CrB-type calcium monosilicide
functional: PET-OMat-S (machine-learned potential)
mean atomic volume: 24 Å3/atom
measured: volume = 24.22 Å³/atom (diffraction)

Zn3CdS2Se2 (space group P3m1), at 6 gigapascals
functional: DFT-PBE
volumetric change: -8.333 %

PbFCl-type SrFCl
functional: DFT-r2SCAN
CBM effective mass: 0.54 m_e

WC-type vanadium nitride (space group P-6m2), uniaxial [1-100] strain of +3%
functional: DFT-PBEsol
unit-cell parameter a: 2.769 Å
lattice parameter c: 2.614 Å
D_calc: 6.333 g/cm3
mean NN distance: 2.045 Å
d_min(V–first shell): 2.045 Å
maximum distance from V to its first-shell neighbors: 2.071 Å
measured: unstrained VN (rocksalt, Fm-3m): density = 6.04 g/cm³ (X-ray density)

BiSb3Te6 (space group R3m), -0.75% isotropic strain within the (0001) plane
functional: PBE+D3(BJ)
ΔE vs. the undeformed cell: 0.759 meV/atom
mean in-plane normal stress in the tension-positive convention: -0.513 GPa

W2NaK3O6 (space group P-3)
functional: DFT-PBEsol
ΔHf: -1.8 eV atom⁻¹

MoAlNb (space group P3m1)
functional: MACE-MPA-0 (machine-learned potential)
remark: without LO-TO splitting
maximum zone-center phonon frequency (no LO-TO splitting): 273 cm-1

Li2H2SbCl (space group Pm), at 2.5 GPa
functional: DFT-PBE
mean atomic volume: 16 Å3/atom

ordered In0.6Ga0.4As (space group R3m), +1.6% isotropic strain within the (11-20) plane
functional: DFT (LDA)
mean atomic volume: 26 Å3/atom

SnSi5 (space group I-4m2), at the lattice parameters of GeSi5
functional: DFT-PBEsol
lowest zone-center optical phonon frequency (negative if imaginary): 63.32 cm-1

ordered W0.5Mo0.5N (space group Pmm2), +1.5% strain along the [010] axis, no transverse cell relaxation
functional: DFT (LDA)
average DOS within approximately ±0.2 eV of the Fermi level: 0.525 states/eV per atom
avg. Fermi velocity vF: 5.219 10⁵ m/s

SnCuO2, two-dimensional structure, biaxially strained in plane by +0.75%
functional: DFT-PBEsol
remark: doubtful: the average over energy may be far from the value at the Fermi level itself, and can even change the other way
average DOS within approximately ±0.2 eV of the Fermi level: 0.271 states/eV per atom

Mo2WN3 (space group P-3m1), +0.8% isotropic strain within the (0001) plane
functional: DFT-PBEsol
perpendicular strain ε⊥ along the (0001) normal: -0.457 %

Cu3KO2 (space group R-3m)
functional: MACE-MPA-0 (machine-learned potential)
ΔHf: -0.7 eV atom⁻¹

Zr2TiTaSi8 (space group P2)
functional: DFT-PBEsol
average DOS within approximately ±0.4 eV of the Fermi level: 0.257 states/eV per atom

TaHfSr2O6 (space group I4/m)
functional: DFT-r2SCAN
average DOS within approximately ±0.2 eV of the Fermi level: 0.217 states/eV per atom